Simulation summary

Q: What does r2SCAN+D3(BJ)-ATM give for ZnSe (#87) (remark: doubtful: it includes the strain energy of another functional's geometry)?
A: The energy of formation is -0.68 eV per atom.
In experiments on ZnSe (F-43m), the formation enthalpy is -163 kJ/mol (298 K).

Q: What does r²SCAN give for Mg₄SSe₂Te (#160) (remark: without LO-TO splitting)?
A: The top optical phonon is 375 cm⁻¹.

Q: What does PET-OMAD-S (machine-learned potential) give for Ca₂PI (#166)?
A: The shear modulus (Hill average) is 21.21 GPa, the Young's modulus (Hill average) is 52.62 GPa, the elastic constant C11 is 70.61 GPa, the elastic constant C12 is 19.38 GPa, the elastic constant C13 is 19.15 GPa and the elastic constant C33 is 50.75 GPa.

Task: estimate the r²SCAN result for CuAl2-type NiTa₂ (biaxial ε∥ = +3%, (001) plane).
Answer: lowest optical phonon at the zone centre (negative if imaginary) 67.63 cm⁻¹

Q: What does PBEsol+DMFT give for CuRuLaCa (#38)?
A: The largest lasting moment of a d shell in the paramagnet is 0.106 μB, the largest instantaneous moment of a d shell is 1.436 μB and the mass enhancement of the quasiparticles is 1.117.

Q: What does MS2 give for Cu₂ScLuO₂Te₂ (#99) (remark: doubtful: it includes the strain energy of another functional's geometry)?
A: The energy of formation is -1.80 eV per atom.

Task: estimate the HISS result for Ti3WCu2 (P4/mmm).
Answer: density of states within about 0.2 eV of the Fermi level 0.824 states/eV per atom

Task: estimate the r2SCAN+D4 result for AlAgSiS₄ (#82) (biaxial ε∥ = +0.5%, (001) plane).
Answer: static permittivity 7.3

Task: estimate the PBEsol+D3(BJ) result for AlN (#136).
Answer: volume 10.8 Å³ per atom
As measured, AlN (P63mc) has a volume of 10.43 Å³/atom (diffraction).

Task: estimate the r2SCAN+rVV10 result for SnMgCd (#129).
Answer: density 5.964 g/cm³, mean distance to the nearest neighbour 2.920 Å, lattice constant a 4.466 Å, lattice constant c 7.131 Å and mean distance from the Mg site to its 12 nearest neighbours 3.110 Å

Task: estimate the HISS result for RuPd2Al3 (P4/mmm).
Answer: density of states within about 0.4 eV of the Fermi level 0.196 states/eV per atom

Q: What does r²SCAN give for alpha-rhombohedral B (-1.5% axial strain in the [11-20] direction)?
A: The volume is 7.2 Å³ per atom.
When unstrained B (R-3m) is measured, the volume is 7.32 Å³/atom (diffraction).

Task: estimate the GGA-PBEsol result for Y2TiNbGe2 (P-4m2) (remark: doubtful: two programs disagree under PBEsol).
Answer: density of states within about 0.2 eV of the Fermi level 0.812 states/eV per atom

Q: What does TPSS give for SnPb₂CaTe₄ (#123) (biaxial ε∥ = +1.2%, (001) plane)?
A: The volume is 34.8 Å³ per atom.

Task: estimate the r²SCAN result for CuBSSe (I212121).
Answer: volume 15.4 Å³ per atom

Task: estimate the GGA-PBEsol result for CdHgZn2S4 (I-42m) (remark: doubtful).
Answer: static permittivity 11.7